{"compound": "Al8Ni7Co", "space_group": "Pmmm, no. 47", "system": "-1% isotropic strain within the (001) plane", "method": "DFT (PBE)", "maximum first-shell Ni–neighbour separation r_max [angstrom]": 2.505, "relative change in the (001) interplanar spacing [%]": 1.439}
{"compound": "Nb4TiZrN6", "space_group": "C2, no. 5", "system": "external pressure of 9 GPa", "method": "PET-OMat-S (machine-learned potential)", "average volume per atom [Å³/atom]": 10.7}
{"compound": "Al3PAs2", "space_group": "P3m1, no. 156", "system": "+1.5% isotropic strain within the (11-20) plane", "method": "HSE06@PBE", "calculated bandgap energy [eV]": 1.95}
{"compound": "BiAsSeTe2", "system": "2D sheet, cell parameters taken from BiInSeTe2", "method": "r2SCAN meta-GGA", "calculated bandgap energy [eV]": 0.60}
{"compound": "hexagonal GaN", "system": "under biaxial strain of +3% in the (11-20) plane, other dimensions fixed", "experiment": "unstrained GaN (wurtzite, P63mc): band gap 3.42 eV (300 K)", "method": "HSE06@PBE", "calculated minimum direct energy gap [eV]": 2.329}
{"compound": "SnSi3O8", "space_group": "Fmm2, no. 42", "method": "rigid-ion Morse (force field)", "lowest optical phonon frequency at Γ (imaginary shown as negative) [cm^-1]": -55.46}
{"compound": "NiCoRu2", "space_group": "P4/mmm, no. 123", "method": "DFT-LDA", "remark": "doubtful", "mean Fermi speed [10⁵ m/s]": 2.546}
{"compound": "ZnSO4", "space_group": "F-43m", "system": "at 3 GPa", "experiment": "ZnSO4 (Pnma) at ambient pressure: volume 11.48 Å³/atom (diffraction)", "method": "vdW-DF-cx", "average volume per atom [Å³/atom]": 19.3}